DFT results

Formula	Symmetry	System	Theory	Remark	Result	experiment
BaAg2Sn2	I4/mmm	(112) surface	r2SCAN	-	E_vac − EF 3.89 eV	-
MgHgTe2	I-42d	temperature: 600, bands: hse06, carriers: holes, doping: 19	AMSET without the carriers' screening of phonons (r2SCAN's bands fitted to HSE06's, with spin-orbit coupling)	-	AMSET thermopower at 600 K for 10¹⁹ cm⁻³ hole doping 400 μV K⁻¹; maximum p-type power factor at 600 K from AMSET 8.3 μW/(cm K²); maximum p-type power factor along the best axis at 600 K from AMSET 9.0 μW/(cm K²); AMSET p-type PF_best/PF_worst at 600 K and the optimal doping for the best axis 1.2; p-type zT_max at 600 K for an assumed κ_lat 0.37	-
K3Ca2Cl7	Cmc2_1	-	r2SCAN	-	bulk modulus B 23 GPa	-
zinc blende CdSe	F-43m	-	HSE06	-	calculated energy band gap 1.47 eV	band gap = 1.7 eV (zincblende, 300 K)
TaNbB	Cmcm	(150) surface plane	r2SCAN+rVV10	-	E_vac − EF 4.74 eV	-
Tm2C2Te	C2/c	-	Boltzmann equation in r2SCAN+rVV10	-	off-diagonal share of the lattice thermal conductivity at room temperature from r2SCAN Boltzmann transport 4.75 %; average relative linewidth ⟨Γ/ω⟩ at room temperature from the r2SCAN phonon Boltzmann equation 2.23 %	-
MnTiSe4	P2/m	-	r2SCAN	the magnetic order is undecided	largest atomic magnetic moment 3.26 μ_B; magnetisation μ0M 0.26 T; abs(P(EF)) 77 %; ferromagnetic stabilization energy relative to the lowest competing magnetic order 2 meV per magnetic atom	-
CaTm2Te4	P2/m	(001) surface plane	r2SCAN	-	specific surface energy 0.43 J m-2	-
ZrNi4Pt	F-43m	-	Meep, on r2SCAN	-	ER of the wire-grid polarizer (WGP) at 365 nm 34.9 dB; WGP transmittance at 365 nm 66 %	-
HfCrB4	P6/mmm	-	r2SCAN	-	net spin moment 0.35 μB/atom	-
Ti2ZnN MAX phase	-	-	r2SCAN	-	intraband plasma energy at the r2SCAN level 3.65 eV; r2SCAN resistivity of a square wire of width 8 nm at room temperature 41.1 uOhm cm; r2SCAN electron-phonon resistivity at 77 K in the Ziman approximation 5.41 uOhm cm; Drude relaxation time at room temperature (r2SCAN) 10.6 fs; r2SCAN phonon-limited TCR at room temperature 0.384 % per K; resistivity anisotropy ρ_max/ρ_min (r2SCAN) 2.20	-
MgTeO4	P2/c	temperature: 900, bands: hse06, carriers: holes, doping: 19	perturbation theory (r2SCAN)	-	ion-clamped dielectric constant passed to AMSET 3.6	-
BaZnGaF7	P2_1/c	-	r2SCAN0	without LO-TO splitting	maximum zone-center phonon frequency (no LO-TO splitting) 578 cm-1	-
Na10CaSn12	I-43m	-	r2SCAN+rVV10	-	bulk modulus B 25 GPa	-
NaMgBO3	C2/c	(011) surface plane	r2SCAN+rVV10	-	ionization potential 4.76 eV	-
ZnSiAs2	I-42d	temperature: 300	Boltzmann equation in PET-MAD, on a structure that the potential relaxed and DFT didn't	-	κC/(κP + κC) at room temperature (phonon BTE, ML potential) 0.72 %; relative contribution of four-phonon processes to the scattering of heat-carrying modes at room temperature, from the Boltzmann transport equation with a machine-learned potential 10.3 %; phonon mean-free-path at a normalised accumulated thermal conductivity of 0.5 at room temperature (Peierls–Boltzmann equation, ML interatomic potential) 252.5 nm; phonon thermal conductivity along a at room temperature from the BTE with MLIP force constants 25.20 W m-1 K-1; b-axis lattice thermal conductivity at room temperature (machine-learned interatomic potential, phonon BTE) 25.20 W m-1 K-1; κL,c(300 K) from MLIP + phonon BTE 23.02 W m-1 K-1	thermal conductivity = 0.14 W/(cm K), or 14 W/(m K) (300 K), thermal conductivity = 14 W/(m K) (300 K)